Formula & Space group & System & Method & Remark & Result & experiment \\
\hline
Ga$_{7}$N$_{2}$P$_{5}$ & R3m & biaxial ε$_{∥}$ = +0.5%, (0001) plane & PBEsol & - & strain perpendicular to the (0001) plane -0.232 % & - \\
LiGaAsCl & I2$_{1}$2$_{1}$2$_{1}$ & (010) in-plane biaxial strain of +2%, no out-of-plane cell relaxation & PBE & without LO-TO splitting & highest Γ-point phonon frequency 310 1/cm & - \\
MoSSe & P$\bar{6}$m2 & uniaxially strained by -0.8% along [1$\bar{1}$00] & HSE06@PBE & - & computed E$_{g}$ (direct) 1.396 eV & - \\
Sc$_{3}$AlO$_{6}$ & R32 & - & LDA & doubtful & electron effective mass m* 5.21 m₀ & - \\
Cd$_{2}$SSe & Pmc2$_{1}$ & - & PET-OMat-S+D3(BJ) (machine-learned potential) & - & ΔH$_{f}$ -0.62 eV per atom & - \\
PtNiGeSi & Pmc2$_{1}$ & shear strain of +1.5% between the [001] and [100] directions & MACE-MPA-0 (machine-learned potential) & - & strain energy 0.790 meV/atom; τ$_{shear}$ 1.166 GPa & - \\
B1 lead(II) selenide & - & - & rSCAN & - & computed energy band gap 0.59 eV & band gap = 0.26 eV (rocksalt, direct) \\
In$_{3}$Al$_{3}$AsSb$_{5}$ & Pmm2 & biaxial ε$_{∥}$ = -1%, (001) plane & MACE-MPA-0+D3(BJ) (machine-learned potential) & - & atomic volume 30.3 Å³/atom & - \\
La$_{2}$ScAlO$_{6}$ & P4/mmm & - & PET-OMat-S (machine-learned potential) & - & atomic volume 12.3 Å³/atom & - \\
O3-NaCoO2 & R-3m & - & r2SCAN & - & computed E$_{g}$ (direct) 1.822 eV & - \\
Pb$_{3}$HfNb$_{2}$O$_{9}$ & Cmmm & at the lattice parameters of Pb$_{3}$HfTi$_{2}$O$_{9}$ & PBEsol & - & average DOS within approximately ±0.4 eV of the Fermi level 0.288 states/eV per atom & - \\
rutile MgF2 & P42/mnm & +1% biaxial strain in the (001) plane & PBEsol & - & a 4.672 angstrom; c-axis lattice parameter 3.036 angstrom; ρ$_{calc}$ 3.123 g/cc; mean nearest-neighbour distance 1.999 angstrom; shortest F–X distance (X in the first shell) 1.999 angstrom; distance from F to its farthest first-shell neighbor 2.003 angstrom & unstrained MgF2 (P42/mnm): density = 3.13 g/cm³ (given as specific gravity); unstrained MgF2 (tetragonal, P42/mnm): a = 4.623, c = 3.052 Å (298 K) \\
GeSiO$_{4}$ & Cc & biaxial ε$_{∥}$ = +1.6%, (001) plane & PBE0@PBE & - & computed energy band gap 6.76 eV & - \\
α-gallium(III) nitride & - & (0001) in-plane biaxial strain of +3%, no out-of-plane cell relaxation & PBE & doubtful & static ε$_{r}$ 12.2 & unstrained GaN (P63mc): static permittivity = 8.9 (300 K) \\
Mg$_{3}$GeZn$_{2}$O$_{6}$ & P3m1 & - & PBEsol & - & hole effective mass (harmonic mean over directions) 2.851 m₀ & - \\
In$_{3}$AgSn & Cm & - & PET-OMat-S (machine-learned potential) & - & atomic volume 25.6 Å³/atom & - \\
SnGe$_{2}$C & P3m1 & - & rev-vdW-DF2 & - & atomic volume 18.7 Å³/atom & - \\
L10 iron palladium & P4/mmm & - & PBE & - & magnetic moment per atom 1.65 Bohr magnetons per atom & FePd (alloy, Fm-3m): saturation moment per atom = 1.685 μB (magnetic induction) \\
CaSi2 & I4/mmm & - & PET-MAD-S 1.6 (machine-learned potential) & - & ΔH$_{f}$ -0.13 eV per atom & CaSi2 (6-layer polytype, R-3m): formation enthalpy = -113.4 kJ/mol (powder, 298 K, Knudsen effusion mass spectrometry and microbalance) \\
Cs2TiCl6 & Fm-3m & at 4.5 GPa & PBEsol & - & electron effective mass m* 1.73 m₀ & - \\
PdCoB$_{2}$ & Pmn2$_{1}$ & - & PET-OMat-S (machine-learned potential) & - & bulk modulus B$_{0}$ 238 GPa & - \\
MgCd$_{2}$ZnO$_{4}$ & P3m1 & - & PBE & - & ΔH$_{f}$ -1.50 eV per atom & - \\
SiO$_{2}$ (silicon dioxide) & Ama2 & - & r2SCAN & - & computed energy band gap 6.38 eV & SiO2 (quartz, P3121): band gap = 9.0 eV (approximate) \\
CdZnSeTe & Pmm2 & - & B3LYP & - & computed E$_{g}$ (direct) 1.617 eV & - \\